{"compound": "B4Re", "space_group": "Immm", "system": "(010) biaxial strain, ε = +1.5%", "method": "MACE-MPA-0 (machine-learned potential)", "mean atomic volume [Å^3/atom]": 9}
{"compound": "rock-salt BaTe", "space_group": "Fm-3m", "method": "PBEsol", "mean atomic volume [Å^3/atom]": 42, "experiment": "volume = 42.62 Å³/atom (diffraction)"}